At the r2SCAN+rVV10 level, rocksalt YbTe shows a bulk modulus of 45 GPa. When YbTe (Fm-3m) is measured, the bulk modulus is 46 GPa (powder, high-pressure X-ray diffraction). According to PBEsol, Ga6ON5 (space group P3m1) has a bulk modulus of 166 GPa. According to r2SCAN+rVV10, tetragonal SiS2 (space group P4_2/nmc, No. 137) has a bulk modulus of 37 GPa. At the r2SCAN+rVV10 level, orthorhombic Ag2HgCl4 (space group Cmmm, No. 65) shows a bulk modulus of 36 GPa. At the r2SCAN level, TaWSi4 (space group P4/nmm) shows a bulk modulus of 213 GPa. At the r2SCAN level, rhombohedral LiBa4CeCd4P7 (space group R3m, No. 160) shows a bulk modulus of 55 GPa. According to r2SCAN+rVV10, BeSiN2 (space group P-42c) has a bulk modulus of 245 GPa. According to r2SCAN, orthorhombic Ga2Ge2S7 (space group Cmc2_1, No. 36) has a bulk modulus of 29 GPa. At the r2SCAN+U level, rhombohedral NiMnF6 (space group R-3, No. 148) shows a bulk modulus of 40 GPa. According to r2SCAN+rVV10, Be8SnTe10 (space group P2221) has a bulk modulus of 52 GPa. According to r2SCAN, BaNi2Ge2 (space group I4/mmm) has a bulk modulus of 62 GPa. At the r2SCAN level, SrIr2P2 (space group P3221) shows a bulk modulus of 143 GPa. At the r2SCAN level, La2YCu2O4Se2 (space group I4/mmm) shows a bulk modulus of 61 GPa. According to r2SCAN+rVV10, rhombohedral Ca2In2N (space group R-3m, No. 166) has a bulk modulus of 48 GPa. According to r2SCAN, hexagonal V2W3Si3C (space group P6_3/mcm, No. 193) has a bulk modulus of 247 GPa. At the r2SCAN level, post-perovskite CaPtO3 shows a bulk modulus of 170 GPa. At the r2SCAN+rVV10 level, orthorhombic IrPSe (space group Pca2_1, No. 29) shows a bulk modulus of 189 GPa. According to r2SCAN, rhombohedral Zr2B2N (space group R-3m, No. 166) has a bulk modulus of 250 GPa. According to r2SCAN, monoclinic Lu5YN6 (space group C2/m, No. 12) has a bulk modulus of 183 GPa. At the r2SCAN+rVV10 level, monoclinic Ba(IO3)2 (space group Cc, No. 9) shows a bulk modulus of 35 GPa. At the r2SCAN+U level, monoclinic PbCuGe2O6 (space group P2_1/c, No. 14) shows a bulk modulus of 109 GPa. At the r2SCAN+rVV10 level, monoclinic PbAs2Te4 (space group C2/m, No. 12) shows a bulk modulus of 28 GPa. According to r2SCAN, tetragonal Ba2V2O5 (space group P4/mmm, No. 123) has a bulk modulus of 128 GPa. At the r2SCAN+U level, cubic CsTlNi2Mo3O12 (space group P2_13, No. 198) shows a bulk modulus of 47 GPa. According to r2SCAN, trigonal Ba3ZnSb2O9 (space group P-3m1, No. 164) has a bulk modulus of 140 GPa. According to r2SCAN, BaPb14Ti16SnO48 (space group Pmm2) has a bulk modulus of 72 GPa. At the r2SCAN+rVV10 level, hexagonal BSeCl (space group P6_3mc, No. 186) shows a bulk modulus of 38 GPa. According to r2SCAN, orthorhombic TiZnGe (space group Cmcm, No. 63) has a bulk modulus of 108 GPa. According to PBEsol, MgSi8C8 (space group P-6m2) has a bulk modulus of 199 GPa. At the r2SCAN level, orthorhombic Mn3Bi (space group Cmcm, No. 63) shows a bulk modulus of 62 GPa. According to r2SCAN+rVV10, trigonal Nd2BiO2 (space group P-3m1, No. 164) has a bulk modulus of 94 GPa. At the r2SCAN level, cubic Sr3NdO4 (space group Pm-3m, No. 221) shows a bulk modulus of 108 GPa.